Calculated properties

Co-Fe compound CoFe [Cmmm, No. 65], -1% axial strain in the [001] direction | DFT-PBEsol | volume 10.8 Å³ per atom [experiment: unstrained CoFe (Pm-3m): volume = 11.66 Å³/atom (diffraction)]
CrTiNbN3 [P3m1] | DFT-PBE (remark: doubtful) | volume 9.6 Å³ per atom
zirconium molybdenum oxide (ZrMoO5) [I4mm, No. 107] | DFT-PBEsol | volume 19.3 Å³ per atom
tin cadmium oxide (SnCdO2) [P4mm, No. 99] | r2SCAN+rVV10 | volume 16.5 Å³ per atom
Hf3TiN4 [R-3m], +1.6% biaxial strain in the (10-10) plane | PET-MAD-S 1.6 (machine-learned potential) | volume 11.3 Å³ per atom
ZrTiN2 [P-6m2], +0.75% biaxial strain in the (0001) plane | DFT-PBEsol | volume 10.7 Å³ per atom
Ga4SbAs2P [P-42m, No. 111], (001) biaxial strain, ε = +2% | GFN1-xTB (tight binding) | volume 25.3 Å³ per atom
tin zinc oxide (SnZnO2) [P2_1/m, No. 11] | MACE-MPA-0+D3(BJ) (machine-learned potential) | volume 14.5 Å³ per atom
gold indium antimonide (Au2In3Sb) [R3m, No. 160], (0001) biaxial strain, ε = -1.5% | DFT-PBEsol | volume 23.7 Å³ per atom
La-Rh-Pb compound LaRhPb3 [I4mm, No. 107] | DFT-PBE | volume 28.6 Å³ per atom
gallium scandium aluminum oxide (GaScAl2O6) [R3, No. 146] | PET-MAD-S 1.6 (machine-learned potential) | volume 9.5 Å³ per atom
hafnium niobium nitride (Hf2Nb2N3) [R3m, No. 160] | DFT-PBEsol | volume 12.4 Å³ per atom
yttrium scandium aluminum nitride (YSc2AlN4) [C2, No. 5], (100) biaxial strain, ε = -0.75% | DFT-PBEsol | volume 11.2 Å³ per atom
gallium aluminum nitride (Ga5AlN6) [R3, No. 146], +1% axial strain in the [0001] direction | DFT-r2SCAN | volume 11.3 Å³ per atom
ZrSi3O8 [P-4m2, No. 115], (001) biaxial strain, ε = -1.5% | rigid-ion Morse (force field) | volume 20.2 Å³ per atom
rock-salt YN [Fm-3m, No. 225], (001) biaxial strain, ε = -0.8% | DFT-r2SCAN | volume 14.5 Å³ per atom [experiment: unstrained YN (Fm-3m): volume = 14.65 Å³/atom (diffraction)]
SiO2 [P6222], +1.5% biaxial strain in the (11-20) plane | DFT-PBE | volume 14.4 Å³ per atom [experiment: unstrained SiO2 (P6222): volume = 13.23 Å³/atom (diffraction)]
hexagonal La2O3 [P-3m1], at 3 GPa | DFT (LDA) | volume 15.5 Å³ per atom [experiment: La2O3 (Ia-3) at ambient pressure: volume = 18.62 Å³/atom (diffraction)]
RbSmMnS3 [Cmcm] | DFT-PBE | volume 27.8 Å³ per atom
molybdenum tungsten oxide (MoW2O9) [Cmmm, No. 65], -1.5% axial strain in the [001] direction | r2SCAN+rVV10 | volume 14.7 Å³ per atom
AlGa3P3As [Cm, No. 8], (001) biaxial strain, ε = +2.4% | DFT-PBE | volume 22.1 Å³ per atom
tantalum niobium molybdenum phosphide (TaNbMo2P4) [Imm2, No. 44], (100) biaxial strain, ε = +1.6% | DFT-PBE | volume 15.5 Å³ per atom
titanium oxide (TiO2) [P6_222, No. 180] | PET-OMAD-S (machine-learned potential) | volume 19.6 Å³ per atom [experiment: TiO2 (P42/mnm): volume = 10.40 Å³/atom (diffraction)]
In2NP [P3m1, No. 156] | DFT-r2SCAN | volume 20.4 Å³ per atom